First-principles data

## La2NiIn (Cmcm)
r²SCAN results
theoretical density: 6.89 g/cm3
energy relative to the most stable decomposition products: 32 meV/atom
cohesive energy: 4.17 eV atom⁻¹
N(EF): 0.69 per eV per atom

## tetragonal Sr₂GaTaO₆ (I4/m)
HSE06 results
calculated smallest direct band-gap energy Eg,dir: 5.69 eV

## monoclinic ZnCr₂O₇ (C2)
r²SCAN+U results
calculated band gap Eg: 2.57 eV

## Ta3WB4 (Amm2)
r²SCAN results
net magnetization: 0.00 μB/atom

## tetragonal KCdAs (P4/nmm), neutral cadmium monovacancy (V_Cd), Cd-rich
r²SCAN results
defect formation enthalpy ΔHf: 1.59 eV

## cubic NiGa (P2₁3)
r²SCAN results
theoretical density: 8.72 g/cm3
energy relative to the most stable decomposition products: 7 meV/atom
cohesive energy: 4.14 eV atom⁻¹
N(EF): 0.34 per eV per atom

## Ir Σ5(310) GB + Hf
PBE results
GB segregation energy: -1.56 eV per solute
embrittlement energy: -1.01 eV per solute
segregation energy E_seg of the most weakly bound solute atom: -1.56 eV
grain boundary excess volume per unit area: 1.08 angstrom

## 2H-CdI₂ (P3̄m1)
rev-vdW-DF2 results
mean atomic volume: 36.0 A^3/atom
experimental value: CdI2 (P3m1): volume = 35.45 Å³/atom (diffraction)

## layered LiRhO2 (R-3m)
r²SCAN results
bulk modulus B0: 135 GPa

## pyrite-type ZnS₂
r²SCAN results
high-frequency dielectric constant ε∞ (r2SCAN): 7.54

## tetragonal Tb₂ThAl₆ (I4₁/amd)
r²SCAN results
E_f: -0.55 eV atom⁻¹

## ZrVP (Pnma)
r²SCAN results
E_f: -1.22 eV atom⁻¹